Within PBEsol, ordered AgLiTa1.5Nb0.5O6 (R3) (+1.6% equibiaxial strain in (0001)) is found to have an ε_zz (z normal to the (0001) plane) of -1.207 %.
Al2Bi2Li3 (C2/m) (-0.8% equibiaxial strain in (100)) was studied in PBEsol, where its density of states N(E) averaged over approximately E_F ± 0.2 eV equals 0.223 states/eV per atom and its average in-plane stress (tensile positive) equals -0.419 GPa.
HgTe6Zn5 (Cm) was studied in PET-MAD-S 1.6+D3(BJ) (machine-learned potential), where its cell volume per atom equals 29 Å3/atom.
CeTe (Fm-3m) (+1.5% biaxial strain in the (001) plane) was studied in r2SCAN, where its net magnetization equals 0.6 Bohr magnetons per atom.
Within r2SCAN, Fe2MnNi3 (Pmmm) (remark: doubtful: it relaxed to a cell whose proportions differ from the given one's by over 8%) is found to have a density of states N(E) averaged over approximately E_F ± 0.2 eV of 0.717 states/eV per atom, a spin polarization near the Fermi level of -62.95 % and a largest single-site spin moment (m_max) of 3.559 μB.
Within PBEsol, InLuV (Fmm2) is found to have a distance from Lu to its farthest first-shell neighbor of 3.594 Å.
Mg2CdHg2S5 (I-4m2) was studied in B3LYP, where its theoretical bandgap energy equals 2.3 eV.
Within AM05, CsCl-type CoGa is found to have a density of states N(E) averaged over approximately E_F ± 0.2 eV of 0.612 states/eV per atom and an avg. Fermi velocity v_F of 2.753 10⁵ m/s.
A 2D form of GaS (gallium monosulfide) (-0.5% in-plane uniaxial strain perpendicular to the shortest lattice vector) was studied in PBE, where its energy relative to the unstrained structure equals 0.221 meV/atom and its σ_2D (uniaxial, tensile positive) equals -0.367 N/m.
Within r2SCAN, Cu (copper) (Fm-3m) is found to have a density of states N(E) averaged over approximately E_F ± 0.2 eV of 0.284 states/eV per atom, an avg. Fermi velocity v_F of 11.51 10⁵ m/s, a VRH shear modulus G of 56.10 GPa, an isotropic Young's modulus in the Voigt–Reuss–Hill (VRH) scheme of 150.9 GPa, an elastic stiffness constant C11 of 199.0 GPa and an elastic stiffness constant C12 of 143.4 GPa. Experimentally, it has a shear modulus of 46 GPa (298 K, annealed), a Young's modulus of 120 GPa (293 K, soft), a C11 of 176 GPa (single crystal, 0 K) and a C12 of 121.4 GPa (A1, single crystal, 298 K, adiabatic).
Within PBE, ordered Ga0.5Al1.5O3 (R-3) is found to have an elastic stiffness constant C33 of 313.3 GPa, an elastic stiffness constant C44 of 79.32 GPa, a Poisson's ratio (Voigt–Reuss–Hill average) of 0.245, a longitudinal sound velocity v_l (polycrystalline) of 8.787 km/s, a polycrystalline shear wave velocity of 5.105 km/s and a Debye temperature Θ_D from the average sound velocity of 793.7 K.
2H-carborundum (P63mc) (initial structure: wurtzite) was studied in MACE-MPA-0 (machine-learned potential), where its total energy with respect to the R3m structure equals 6.77 meV/atom.
A 2D form of Bi2SnTe4 was studied in LDA, where its theoretical bandgap energy equals 0.7 eV.
Within PET-OMAD-S+D3(BJ) (machine-learned potential), AsCd2Cl (P3m1) is found to have a cell volume per atom of 27 Å3/atom.
Within PET-OMAD-S (machine-learned potential), ordered Si0.5Sn0.5 (Cm) (-2% equibiaxial strain in (100)) is found to have an energy relative to the unstrained structure of 7.372 meV/atom and an average in-plane stress (tensile positive) of -2.277 GPa.
GeH (P-3m1) (on the lattice of SiH) was studied in rev-vdW-DF2, where its K_0 equals 29 GPa.
calcite-type iron(III) borate (R-3c) was studied in MACE-MPA-0 (machine-learned potential) (remark: not the ground state), where its cell volume per atom equals 9 Å3/atom. As measured, it has a volume of 8.95 Å³/atom (diffraction).
MnO3Zr (R3c) was studied in r2SCAN (remark: not the ground state), where its conduction-band effective mass equals 2.17 m_0.
Within PBEsol, Ba3Nb4Pb3S16 (C2/m) is found to have an orientationally averaged effective hole mass (harmonic average) of 1.222 m_0.
SSe5Zn6 (C2/m) was studied in PET-OMat-S (machine-learned potential), where its wavenumber of the lowest-lying optical phonon at the Brillouin zone centre (negative if imaginary) equals -80.35 1/cm.
Within WC, AuPdSn2 (P-31m) (at 6 GPa) is found to have a theoretical bandgap energy of 0.0 eV.
Within PBE, ordered Sc0.625Al0.375N (P3m1) is found to have an orientationally averaged effective hole mass (harmonic average) of 6.748 m_0.
BP (P-6m2) (started as WC type) was studied in AM05, where its density of states N(E) averaged over approximately E_F ± 0.2 eV equals 0.294 states/eV per atom and its avg. Fermi velocity v_F equals 15.32 10⁵ m/s.
Within PBEsol, Al2Ge3N8Zn3 (Cmm2) (at 7.5 GPa) is found to have a distance from N to its farthest first-shell neighbor of 2.135 Å and a ΔV/V_0 of -3.922 %.